Simulation summary

Formula; Space group; Case; Method; Remark; Result; measured
alpha-cesium tin triiodide; -; -; optB86b-vdW; -; "density 4.50 g/cm³; energy above competing phases 31 meV/atom"; -
Li₂HgSnSe₄; I4̄2m; -; DFT (r2SCAN); -; magnetic moment 0.0 μB/atom; -
Ca3WO6; R3; -; DFT-PBEsol; without LO-TO splitting; highest zone-center phonon 790 cm-1; Ca3WO6 (P21/c): highest zone-centre phonon = 810 cm⁻¹ (polycrystal, Raman)
PdAlSi; F4̄3m; wavelength: 633, thickness: 10; DFT-PBEsol; -; "least plasma energy over polarisations 7.30 eV; reflectance at 633 nm 31 %; plasmonic quality −ε1/ε2 at 633 nm 0.04; lightness L* 62; redness a* 4; yellowness b* -21"; -
KAlAs₂; Fmmm; -; r²SCAN+rVV10; -; calculated band gap 0.0 eV; -
TiTc; Pm3̄m; -; linear response in r²SCAN; -; electron-phonon coupling λ 0.45; -
PtCuAl₄; P4/mmm; -; DFT (r2SCAN); -; volume 16 Å³/atom; -
K₂HgTiO₄; Amm2; -; DFT (r2SCAN); -; magnetic moment 0.0 μB/atom; -
MoB; I41/amd; -; linear response in PBEsol; -; electron-phonon coupling λ 0.39; -
PON (phosphorus oxynitride); I2₁2₁2₁; -; DFT (r2SCAN); -; electron effective mass 0.80 m_e; -
Sr₂SeS; R3̄m; -; a calculation of effective masses (r²SCAN on HSE06's structure, without spin-orbit coupling); -; "mean hole mass 0.90 mₑ; density-of-states mass of the electrons 1.02 mₑ; electron mass in the lightest direction 0.41 mₑ; electron mass in the heaviest direction 0.42 mₑ; electrons' distance to the next band at their edge 2.75 eV; density-of-states mass of the holes 1.45 mₑ"; -
AgBiSn3Te5; R3m; -; r²SCAN+rVV10; -; magnetic moment 0.0 μB/atom; -